Calculations on NiSi (F-43m) (under 12 GPa) with RPBE (remark: without LO-TO splitting) yield an ω_max(Γ) of 414 1/cm. Experiment gives NiSi (Pnma) a highest zone-centre phonon of 398 cm⁻¹ (film, Raman scattering at room temperature). With PET-MAD-S 1.6 (machine-learned potential), we obtain for Ge2Si (Imm2) (remark: without LO-TO splitting) an ω_max(Γ) of 400 1/cm. With AM05, we obtain for CsPbBr2Cl (P4/mmm) (remark: without LO-TO splitting) an ω_max(Γ) of 146 1/cm. With PBE, we obtain for 2H-ZnS (-0.5% strain applied along the [0001] axis) (remark: without LO-TO splitting) an ω_max(Γ) of 324 1/cm. In experiments on unstrained ZnS (F-43m), the highest zone-centre phonon is 277 cm⁻¹ (Raman scattering at room temperature).